DFT results

Zr3S2Se4 (R3), at 1 GPa
functional: GFN1-xTB (tight binding)
remark: doubtful: it relaxed to a cell whose proportions differ from the given one's by over 8%; without LO-TO splitting
highest zone-center phonon frequency: 265 cm⁻¹

Al4InN5 (No. 82)
functional: PET-OMAD-S (machine-learned potential)
remark: without LO-TO splitting
highest zone-center phonon frequency: 696 cm⁻¹

RuSbAs (No. 14)
functional: PET-OMAD-S (machine-learned potential)
remark: without LO-TO splitting
highest zone-center phonon frequency: 278 cm⁻¹

Mg2SrH6 (No. 162), biaxial ε∥ = -2.25%, (11-20) plane
functional: DFT (PBEsol)
remark: without LO-TO splitting
highest zone-center phonon frequency: 1356 cm⁻¹

RhLuH6 (No. 166), in the unit cell of LaRhH6
functional: DFT (PBEsol)
remark: without LO-TO splitting
highest zone-center phonon frequency: 1950 cm⁻¹

NiRh2W (No. 139)
functional: r2SCAN meta-GGA
remark: without LO-TO splitting
highest zone-center phonon frequency: 235 cm⁻¹

IrNaK2H6 (No. 225), biaxial ε∥ = +1.6%, (110) plane
functional: DFT (PBEsol)
remark: without LO-TO splitting
highest zone-center phonon frequency: 2019 cm⁻¹

YNa2SbTe4 (No. 10), in the unit cell of Na2LaSbTe4
functional: r2SCAN meta-GGA
remark: without LO-TO splitting
highest zone-center phonon frequency: 171 cm⁻¹

NbS (No. 187)
functional: MACE-MPA-0 (machine-learned potential)
remark: without LO-TO splitting
highest zone-center phonon frequency: 237 cm⁻¹

Ba2F2ClBr (No. 99)
functional: r2SCAN meta-GGA
remark: without LO-TO splitting
highest zone-center phonon frequency: 275 cm⁻¹

Mg3CdO4 (Cmmm)
functional: PET-OMat-S (machine-learned potential)
remark: without LO-TO splitting
highest zone-center phonon frequency: 554 cm⁻¹

Ca2Li2PAs (No. 187)
functional: DFT (PBEsol)
remark: without LO-TO splitting
highest zone-center phonon frequency: 458 cm⁻¹

Al2LiSc3 (No. 123)
functional: SevenNet-l3i5 (machine-learned potential)
remark: without LO-TO splitting
highest zone-center phonon frequency: 314 cm⁻¹

TaYC2 (No. 166)
functional: HSE06 hybrid DFT
remark: without LO-TO splitting
highest zone-center phonon frequency: 699 cm⁻¹

Ru2BaSb2 (No. 139)
functional: r2SCAN meta-GGA
remark: without LO-TO splitting
highest zone-center phonon frequency: 242 cm⁻¹

SnTe (No. 62)
functional: rVV10
remark: without LO-TO splitting
highest zone-center phonon frequency: 132 cm⁻¹

SrO2 (Cmcm)
functional: PBEsol+D3
remark: doubtful: it relaxed to a cell whose proportions differ from the given one's by over 8%; without LO-TO splitting
highest zone-center phonon frequency: 874 cm⁻¹
observed: SrO2 (I4/mmm): highest zone-centre phonon = 865 cm⁻¹ (powder, Raman)

CsGeSe3 (P-1)
functional: r2SCAN meta-GGA
remark: without LO-TO splitting
highest zone-center phonon frequency: 315 cm⁻¹

Pt2Ti3Si (No. 123)
functional: r2SCAN meta-GGA
remark: without LO-TO splitting
highest zone-center phonon frequency: 364 cm⁻¹

AuHfSc2 (No. 123)
functional: r2SCAN meta-GGA
remark: without LO-TO splitting
highest zone-center phonon frequency: 212 cm⁻¹

MoZnN2 (No. 186), biaxial ε∥ = +1%, (10-10) plane
functional: DFT (PBEsol)
remark: without LO-TO splitting
highest zone-center phonon frequency: 827 cm⁻¹

ZrBe5 (No. 191)
functional: r2SCAN meta-GGA
remark: without LO-TO splitting
highest zone-center phonon frequency: 706 cm⁻¹

BiTlMgCl6 (No. 149), biaxial ε∥ = +1.2%, (11-20) plane
functional: DFT (PBEsol)
remark: without LO-TO splitting
highest zone-center phonon frequency: 271 cm⁻¹

Cu2Ir (No. 164)
functional: HSE06 hybrid DFT
remark: without LO-TO splitting
highest zone-center phonon frequency: 237 cm⁻¹

SiPtO4 (No. 109)
functional: DFT (PBEsol)
remark: without LO-TO splitting
highest zone-center phonon frequency: 893 cm⁻¹

AgF2H (No. 194)
functional: r2SCAN+D3(BJ)
remark: without LO-TO splitting
highest zone-center phonon frequency: 2059 cm⁻¹

AlInCu2S4 (No. 121), ε_[001] = -4.5%, uniaxial
functional: DFT (PBEsol)
remark: without LO-TO splitting
highest zone-center phonon frequency: 446 cm⁻¹

Ga3InTe3S (No. 156), at 2 GPa
functional: MACE-MPA-0+D3(BJ) (machine-learned potential)
remark: without LO-TO splitting
highest zone-center phonon frequency: 273 cm⁻¹

In2SiS (R-3m)
functional: DFT (PBEsol)
remark: without LO-TO splitting
highest zone-center phonon frequency: 243 cm⁻¹

Sn3Ca2O8 (No. 12), at 15 GPa
functional: r2SCAN meta-GGA
remark: without LO-TO splitting
highest zone-center phonon frequency: 693 cm⁻¹

CdMg3Se2STe (Cm)
functional: DFT (PBEsol)
remark: without LO-TO splitting
highest zone-center phonon frequency: 306 cm⁻¹

Ca2BaSb2 (No. 164)
functional: DFT (PBEsol)
remark: without LO-TO splitting
highest zone-center phonon frequency: 184 cm⁻¹